{"compound": "Ba2CrVSO5", "space_group": "No. 107", "method": "HSE06", "remark": "not the ground state", "volume [Å³/atom]": 14.0}
{"compound": "AlB2N2P", "space_group": "P3m1", "method": "vdW-DF3-opt2", "volume [Å³/atom]": 10.4}
{"compound": "Ga2AlP2Bi", "space_group": "Imm2", "method": "MACE-MPA-0 (machine-learned potential)", "volume [Å³/atom]": 24.3}
{"compound": "Sn3Ge2C", "space_group": "No. 119", "system": "-1% uniaxial deformation along [001]", "method": "PET-OMAD-S (machine-learned potential)", "volume [Å³/atom]": 23.7}
{"compound": "Ge4SSeTe2", "space_group": "R3m", "system": "at 3 GPa", "method": "HISS", "volume [Å³/atom]": 23.2}
{"compound": "molybdenum diarsenide", "space_group": "No. 12", "experiment": "MoAs2 (C2): volume 16.77 Å³/atom (diffraction)", "method": "r2SCAN", "volume [Å³/atom]": 17.0}
{"compound": "barium orthovanadate", "space_group": "No. 166", "system": "under 8 GPa", "experiment": "Ba3V2O8 (R-3m) at ambient pressure: volume 15.88 Å³/atom (diffraction)", "method": "vdW-DF3-opt1", "volume [Å³/atom]": 14.4}
{"compound": "NaTiSe2", "space_group": "No. 119", "method": "SCAN+rVV10", "volume [Å³/atom]": 24.1}
{"compound": "dibarium nitride", "space_group": "No. 129", "experiment": "Ba2N (R-3m): volume 35.03 Å³/atom (293 K, diffraction)", "method": "r2SCAN", "volume [Å³/atom]": 45.3}
{"compound": "scandium dioxide", "space_group": "No. 2", "method": "PBEsol", "volume [Å³/atom]": 10.8}
{"compound": "CsRbLi2S2", "space_group": "No. 99", "method": "PBEsol", "volume [Å³/atom]": 24.3}
{"compound": "SrTi2N3", "space_group": "No. 71", "method": "MACE-MPA-0 (machine-learned potential)", "volume [Å³/atom]": 12.8}